At the DFT-PBEsol level, Ta3NbO10 (Cm) (-1.5% biaxial strain in the (100) plane) shows a lattice constant a of 7.718 Å, a lattice constant b of 7.608 Å, a lattice constant c of 6.685 Å, a density of 6.926 g/cm³, a mean distance to the nearest neighbour of 1.910 Å and a shortest distance from Nb to its first shell of neighbours of 1.871 Å.

According to DFT-PBE, In2GaAlP4 (R3m) has a lattice constant a of 4.051 Å, a lattice constant c of 39.79 Å, a density of 3.967 g/cm³, a mean distance to the nearest neighbour of 2.430 Å, a shortest distance from In to its first shell of neighbours of 2.525 Å and a longest distance from In to its first shell of neighbours of 2.581 Å.

According to DFT-PBEsol, Pt6Au5Zn (P-6m2) has a lattice constant a of 2.785 Å, a lattice constant c of 28.02 Å, a density of 19.59 g/cm³, a mean distance to the nearest neighbour of 2.740 Å, a shortest distance from Pt to its first shell of neighbours of 2.605 Å and a longest distance from Pt to its first shell of neighbours of 2.908 Å.

According to DFT-PBE, ordered In₀.₅Ga₀.₅AlO₃ (No. 146) (-0.8% uniaxial strain along [0001]) has a lattice constant a of 5.062 Å, a lattice constant c of 13.63 Å, a density of 5.510 g/cm³, a mean distance to the nearest neighbour of 1.928 Å, a shortest distance from Ga to its first shell of neighbours of 1.950 Å and a longest distance from Ga to its first shell of neighbours of 2.163 Å.

According to DFT-PBE, rutile GeO₂ (No. 136) (+0.75% biaxial strain in the (110) plane) has a lattice constant a of 4.501 Å, a lattice constant c of 2.928 Å, a density of 5.858 g/cm³, a mean distance to the nearest neighbour of 1.909 Å, a shortest distance from O to its first shell of neighbours of 1.906 Å and a longest distance from O to its first shell of neighbours of 1.967 Å. Measurements on unstrained GeO2 (rutile, P42/mnm) find a = 4.395, c = 2.859 Å. Measurements on unstrained GeO2 (tetragonal, P42/mnm) find a density of 6.239 g/cm³ (298 K).

According to DFT-PBEsol, LaScO3 (P-3m1) has a lattice constant a of 3.680 Å, a lattice constant c of 11.46 Å, a density of 5.730 g/cm³ and a mean distance to the nearest neighbour of 2.215 Å. In experiments on LaScO3 (perovskite, Pnma), the density is 5.786 g/cm³ (from unit-cell volume).

At the DFT-PBE level, In₂GaP₂As (No. 44) shows a lattice constant a of 4.148 Å, a lattice constant b of 4.165 Å, a lattice constant c of 17.71 Å, a density of 4.734 g/cm³, a mean distance to the nearest neighbour of 2.517 Å and a shortest distance from In to its first shell of neighbours of 2.568 Å.

At the DFT-PBEsol level, CoCuAl2 (P4/mmm) (at 7.5 GPa) shows a lattice constant a of 2.807 Å, a lattice constant c of 5.860 Å, a density of 6.345 g/cm³, a mean distance to the nearest neighbour of 2.444 Å, a shortest distance from Al to its first shell of neighbours of 2.420 Å and a longest distance from Al to its first shell of neighbours of 2.807 Å.

According to DFT-r2SCAN, intermetallic Ag₂Cu₃InSn₂ (No. 6) (at 1.5 GPa) has a lattice constant a of 5.333 Å, a lattice constant b of 4.162 Å, a lattice constant c of 6.422 Å, a density of 8.907 g/cm³, a mean distance to the nearest neighbour of 2.641 Å and a shortest distance from In to its first shell of neighbours of 2.720 Å.

According to PBE+D3(BJ), titanium molybdenum platinum sulfide (TiMo₂PtS₈) (No. 156) (-1% biaxial strain in the (0001) plane) has a lattice constant a of 3.195 Å, a lattice constant c of 23.65 Å, a density of 5.489 g/cm³, a mean distance to the nearest neighbour of 2.401 Å, a shortest distance from Pt to its first shell of neighbours of 2.344 Å and a longest distance from Pt to its first shell of neighbours of 2.500 Å.

At the PBE+D3(BJ) level, H₂CdO₂ (No. 164) (-0.8% biaxial strain in the (0001) plane) shows a lattice constant a of 3.525 Å, a lattice constant c of 4.614 Å, a density of 4.898 g/cm³, a mean distance to the nearest neighbour of 1.245 Å, a shortest distance from O to its first shell of neighbours of 0.975 Å and a longest distance from O to its first shell of neighbours of 0.975 Å. As measured, unstrained H2CdO2 (CdI2 type, P-3m1) has a = 3.48, c = 4.67 Å. As measured, unstrained H2CdO2 (hexagonal, P-3m1) has a density of 4.79 g/cm³.

According to DFT-r2SCAN, pyrochlore La2Hf2O7 (Fd-3m) has a lattice constant a of 10.74 Å, a density of 7.999 g/cm³ and a mean distance to the nearest neighbour of 2.149 Å. Experimentally, it has a = 10.755 Å (pyrochlore, powder, calcined at 1400 °C, synchrotron XRD) and a density of 7.84 g/cm³ (pyrochlore).

According to DFT-PBE, manganese sulfide (MnS) (No. 119) has a lattice constant a of 3.912 Å, a lattice constant c of 5.378 Å, a density of 3.510 g/cm³, a mean distance to the nearest neighbour of 2.374 Å, a shortest distance from Mn to its first shell of neighbours of 2.374 Å and a longest distance from Mn to its first shell of neighbours of 2.374 Å. As measured, MnS (cubic, Fm-3m) has a density of 3.99 g/cm³ (theoretical density).

At the PBE+U level, gadolinium nickel germanide (GdNi₅Ge) (No. 194) shows a lattice constant a of 4.822 Å and a lattice constant c of 18.91 Å.

At the DFT-PBEsol level, CsPbBr₂I (No. 123) (+1.6% uniaxial strain along [110]) shows a lattice constant a of 5.896 Å, a lattice constant c of 6.280 Å, a density of 4.769 g/cm³, a mean distance to the nearest neighbour of 3.220 Å, a shortest distance from I to its first shell of neighbours of 3.140 Å and a longest distance from I to its first shell of neighbours of 3.140 Å.

At the DFT-PBEsol level, TiSn3S6Se2 (Cm) shows a lattice constant a of 12.35 Å, a lattice constant b of 7.495 Å, a lattice constant c of 7.176 Å, a density of 4.528 g/cm³, a mean distance to the nearest neighbour of 2.504 Å and a β of the conventional cell of 123.6 °.

According to DFT-PBEsol, TaSiC2 (P63mc) has a lattice constant a of 3.190 Å, a lattice constant c of 11.05 Å, a density of 7.948 g/cm³ and a mean distance to the nearest neighbour of 1.956 Å.

At the DFT-PBEsol level, lead cadmium tin sulfide (PbCdSn₂S₄) (No. 12) (-1.5% biaxial strain in the (100) plane) shows a lattice constant a of 13.49 Å, a lattice constant b of 3.990 Å, a lattice constant c of 6.968 Å, a density of 6.164 g/cm³, a mean distance to the nearest neighbour of 2.768 Å and a shortest distance from Cd to its first shell of neighbours of 2.740 Å.

According to rev-vdW-DF2, MnPSe3 (R-3) (at 8 GPa) has a lattice constant a of 6.129 Å, a lattice constant c of 17.73 Å, a density of 5.576 g/cm³, a mean distance to the nearest neighbour of 2.281 Å, a shortest distance from P to its first shell of neighbours of 2.190 Å and a longest distance from P to its first shell of neighbours of 2.215 Å. Experiment gives MnPSe3 (R-3) at ambient pressure a = 6.394, c = 20.019 Å (100 K).

According to DFT-PBE, ordered Sn₀.₅Si₀.₅O₂ (No. 65) (at 4 GPa) has a lattice constant a of 6.288 Å, a lattice constant b of 6.455 Å, a lattice constant c of 2.963 Å, a density of 5.820 g/cm³, a mean distance to the nearest neighbour of 1.843 Å and a shortest distance from Sn to its first shell of neighbours of 2.026 Å.

According to DFT-PBE, sodium nickel titanium oxide (Na₂NiTiO₄) (No. 10) (+0.75% biaxial strain in the (100) plane) has a lattice constant a of 5.214 Å, a lattice constant b of 3.064 Å, a lattice constant c of 5.719 Å, a density of 4.152 g/cm³, a mean distance to the nearest neighbour of 2.101 Å and a shortest distance from Ti to its first shell of neighbours of 1.967 Å. When unstrained Na2NiTiO4 (NaFeO2 type, R-3m) is measured, the density is 4.29 g/cm³ (X-ray density).

At the DFT-PBE level, Ca2MnVO6 (P4/mmm) shows a lattice constant a of 3.809 Å, a lattice constant c of 7.512 Å, a density of 4.298 g/cm³ and a mean distance to the nearest neighbour of 2.033 Å.

According to PBE+D3(BJ), Sb₂Se₃ (No. 62) (-1% biaxial strain in the (100) plane) has a lattice constant a of 11.79 Å, a lattice constant b of 3.948 Å, a lattice constant c of 11.21 Å, a density of 6.114 g/cm³, a mean distance to the nearest neighbour of 2.693 Å and a shortest distance from Sb to its first shell of neighbours of 2.646 Å. In the lab, Sb2Se3 (Pnma) shows a = 11.788, b = 3.979, c = 11.635 Å (300 K, powder XRD, on the paper's own axes). In the lab, unstrained Sb2Se3 (Pnma) shows a density of 5.848 g/cm³.

According to DFT-r2SCAN, Ti5S8 (C2/m) (+2.4% biaxial strain in the (001) plane) has a lattice constant a of 11.81 Å, a lattice constant b of 7.047 Å, a lattice constant c of 8.264 Å, a density of 3.367 g/cm³, a mean distance to the nearest neighbour of 2.426 Å and a shortest distance from S to its first shell of neighbours of 2.388 Å.

According to DFT-PBE, trigonal LiNbO₃ has a lattice constant a of 5.190 Å, a lattice constant c of 14.02 Å, a density of 4.506 g/cm³, a mean distance to the nearest neighbour of 1.924 Å, a shortest distance from Li to its first shell of neighbours of 2.084 Å and a longest distance from Li to its first shell of neighbours of 2.266 Å. When LiNbO3 (R3c) is measured, a = 5.148, c = 13.848 Å (powder XRD) and the density is 4.64 g/cm³ (298 K).

According to DFT-PBEsol, B1 BaTe (-3% uniaxial strain along [111]) has a lattice constant a of 6.949 Å, a density of 5.249 g/cm³, a mean distance to the nearest neighbour of 3.475 Å, a shortest distance from Te to its first shell of neighbours of 3.475 Å, a longest distance from Te to its first shell of neighbours of 3.475 Å and a mean transverse strain of 1.056 %. When unstrained BaTe (Fm-3m) is measured, the density is 5.13 g/cm³ (298 K). When unstrained BaTe (rock-salt, Fm-3m) is measured, a = 6.99 Å (298 K).

At the DFT-PBEsol level, Ta₃SbO₁₀ (No. 25) shows a lattice constant a of 3.853 Å, a lattice constant b of 3.853 Å, a lattice constant c of 13.03 Å, a density of 7.080 g/cm³ and a mean distance to the nearest neighbour of 1.933 Å.

According to DFT-PBEsol, HfZr2TiO8 (Pm) (+1.5% biaxial strain in the (001) plane) has a lattice constant a of 6.445 Å, a lattice constant b of 4.002 Å, a lattice constant c of 9.235 Å, a density of 3.742 g/cm³, a mean distance to the nearest neighbour of 1.936 Å and a shortest distance from Ti to its first shell of neighbours of 1.806 Å.

According to DFT-PBEsol, strontium titanium niobium oxide (Sr₂TiNbO₆) (No. 123) (+1.5% biaxial strain in the (001) plane) has a lattice constant a of 4.022 Å, a lattice constant c of 7.857 Å, a density of 5.382 g/cm³, a mean distance to the nearest neighbour of 2.133 Å, a shortest distance from O to its first shell of neighbours of 1.951 Å and a longest distance from O to its first shell of neighbours of 2.011 Å.

According to DFT-PBE, ordered Al₂Mg₀.₅Zn₀.₅O₄ (No. 216) has a lattice constant a of 8.172 Å, a density of 3.963 g/cm³, a mean distance to the nearest neighbour of 1.939 Å, a shortest distance from Al to its first shell of neighbours of 1.932 Å and a longest distance from Al to its first shell of neighbours of 1.939 Å.

According to DFT-PBEsol, Ti₂HfCN₂ (No. 156) has a lattice constant a of 3.082 Å, a lattice constant c of 7.487 Å, a density of 8.471 g/cm³, a mean distance to the nearest neighbour of 2.152 Å, a shortest distance from C to its first shell of neighbours of 2.152 Å and a longest distance from C to its first shell of neighbours of 2.220 Å.

According to DFT-r2SCAN, Al5BN6 (P3m1) (at 5 GPa) has a lattice constant a of 3.010 Å, a lattice constant c of 14.52 Å, a density of 3.349 g/cm³, a mean distance to the nearest neighbour of 1.789 Å, a shortest distance from N to its first shell of neighbours of 1.508 Å and a longest distance from N to its first shell of neighbours of 1.889 Å.